According to HSE06, Ag2WO4 (Pnn2) has a volume of 14.3 Å³/atom. At the HSEsol level, BSb (F-43m) shows a volume of 17.5 Å³/atom. At the vdW-DF3-opt2 level, monoclinic CsSbS₂ (P2₁/c) shows a volume of 31.9 Å³/atom. As measured, it has a volume of 32.64 Å³/atom (diffraction). At the r2SCAN0 level, antifluorite Rb2S (Fm-3m) shows a volume of 38.7 Å³/atom. Experimentally, it has a volume of 37.31 Å³/atom (diffraction).